Simulation summary

As measured, unstrained SnCdF6 (R-3) has a = 5.37, c = 14.47 Å (diffraction). When SnCdF<sub>6</sub> in No. 148 (+1.5% isotropic strain within the (0001) plane) is calculated with GGA-PBE (remark: doubtful), the length of lattice vector a is 5.728 Å.
We ran LDA on Sn<sub>2</sub>SSe in No. 123 (at a pressure of 2 GPa) and found that its length of lattice vector a is 4.065 Å, its cell length c is 5.750 Å, its ρ is 6.090 g/cc, its mean nearest-neighbor separation is 2.874 Å and its mean distance d<sub>avg</sub> of the 6 nearest atoms from the Sn site is 2.875 Å.
When WHfO<sub>5</sub> in No. 107 is calculated with GGA-PBEsol, the length of lattice vector a is 5.275 Å, the cell length c is 9.653 Å, the ρ is 5.469 g/cc and the mean nearest-neighbor separation is 1.863 Å.
When Ru<sub>2</sub>TaTi in No. 123 (uniaxially strained by +2% along [001]) is calculated with GGA-PBE, the length of lattice vector a is 3.087 Å, the cell length c is 6.436 Å, the ρ is 11.67 g/cc, the mean nearest-neighbor separation is 2.693 Å, the shortest Ru–X distance (X in the first shell) is 2.675 Å and the first-shell Ru bond distance (max.) is 3.345 Å.
We ran GGA-PBEsol on AlSc<sub>2</sub>YN<sub>4</sub> in No. 10 (uniaxially strained by -1.5% along [010]) and found that its length of lattice vector a is 5.529 Å, its unit-cell parameter b is 3.133 Å, its cell length c is 5.570 Å, its ρ is 4.801 g/cc, its mean nearest-neighbor separation is 2.192 Å and its shortest Sc–X distance (X in the first shell) is 2.179 Å.
We ran GGA-PBE on WTiLi<sub>2</sub>O<sub>6</sub> in No. 146 (uniaxially strained by +1.2% along [0001]) and found that its length of lattice vector a is 5.096 Å, its cell length c is 13.88 Å, its ρ is 5.451 g/cc, its mean nearest-neighbor separation is 1.889 Å, its shortest O–X distance (X in the first shell) is 1.841 Å and its first-shell O bond distance (max.) is 2.269 Å.
When ReMo<sub>3</sub>S<sub>8</sub> in No. 44 (+1% isotropic strain within the (001) plane) is calculated with PBE+D3(BJ), the length of lattice vector a is 3.165 Å, the unit-cell parameter b is 24.34 Å, the cell length c is 5.437 Å, the ρ is 5.793 g/cc, the mean nearest-neighbor separation is 2.393 Å and the shortest Re–X distance (X in the first shell) is 2.370 Å.
We ran PBE+D3(BJ) on WVS2Se2 in P-6m2, no. 187 (under uniaxial strain of -2% in the [1-100] direction) and found that its length of lattice vector a is 3.172 Å, its cell length c is 12.14 Å, its ρ is 7.082 g/cc, its mean nearest-neighbor separation is 2.428 Å, its shortest S–X distance (X in the first shell) is 2.343 Å and its first-shell S bond distance (max.) is 2.359 Å.